DFT results

When Ta2IrCo5 (space group Amm2) is calculated with r²SCAN (remark: doubtful: it includes the strain energy of another functional's geometry), the ΔHf is -0.17 eV per atom.
When w-BN (space group P63mc) is calculated with GW (G0W0@PBE), the theoretical lowest direct band-gap energy E_dir is 10.24 eV. Experimentally, BN (hexagonal (layered), P63/mmc) has a smallest direct gap of 6.42 eV (film, 300 K, photocurrent excitation spectroscopy).
We ran SCAN on HfZr2TiO8 (space group Cm) and found that its average electron effective mass is 1.05 m_e.
When SrC2N2Se2 (space group C2/c) is calculated with GGA-PBE, the theoretical energy gap is 3.25 eV.
When α-cristobalite SiO2 (space group P41212) is calculated with GGA-PBEsol, the frequency of the lowest Γ-point optical mode (negative values denote imaginary frequencies) is 45.42 cm^-1 and the mean electronic dielectric constant ε∞ is 2.254. In experiments on it, the electronic permittivity is 2.202 (along c).
We ran EAM (force field) on FeCoPd (space group I4mm) and found that its frequency of the lowest Γ-point optical mode (negative values denote imaginary frequencies) is 144.6 cm^-1.
We ran r²SCAN+D3(BJ) on paraelectric SbSI (+2.4% uniaxial deformation along [010], cell otherwise fixed) and found that its average nearest-neighbor distance is 2.685 Å, its shortest S–X distance (X in the first shell) is 2.469 Å and its longest S–neighbour distance in the first coordination sphere is 2.713 Å.
When Ruddlesden-Popper Sr2SnO4 (space group I4/mmm) (pressurized to 4 GPa) is calculated with GGA-PBE, the a-axis length is 4.067 Å, the cell length c is 12.59 Å, the density is 5.709 g/cm^3, the average nearest-neighbor distance is 2.143 Å and the mean distance d_avg of the 6 nearest atoms from the Sn site is 2.047 Å. In the lab, Sr2SnO4 (K2MgF4 type, I4/mmm) at ambient pressure shows a = 4.037, c = 12.53 Å.
We ran r²SCAN on Mg3FeSi2O8 (space group Pmc21) (-1% biaxial strain in the (001) plane) and found that its volume per atom is 10.3 Å3/atom.
When LuAl2GaO6 (space group R3) is calculated with GGA-PBE, the average electron effective mass is 0.36 m_e.
When InAlO3 (space group P63/mmc) (on the lattice of InGaO3) is calculated with HSE, the theoretical energy gap is 3.55 eV.
When Y2AlGaO6 (space group R3) is calculated with GGA-PBEsol, the average electron effective mass is 0.58 m_e.
When tetragonal TlInTe2 (space group I4/mcm) is calculated with r²SCAN, the a-axis length is 8.660 Å, the cell length c is 7.281 Å, the density is 6.987 g/cm^3 and the average nearest-neighbor distance is 3.035 Å. In experiments on it, a = 8.494 Å.
When eta2-AlCu ((001) biaxial strain, ε∥ = +2.4%, ε⊥ = 0) is calculated with DFT-LDA, the average nearest-neighbor distance is 2.464 Å, the shortest Al–X distance (X in the first shell) is 2.392 Å and the longest Al–neighbour distance in the first coordination sphere is 3.023 Å.
We ran GGA-PBEsol on CrMnSi2 (space group P21) and found that its density of electronic states g(E) within roughly 0.2 eV on either side of the Fermi level is 0.857 states/eV per atom, its DOS spin polarization near EF is 2.30 % and its maximum local spin moment is 1.194 Bohr magnetons.
When α-Sn (space group Fd-3m) (+0.8% strain applied along the [001] axis) is calculated with GGA-PBE, the density of electronic states g(E) within roughly 0.2 eV on either side of the Fermi level is 0.088 states/eV per atom.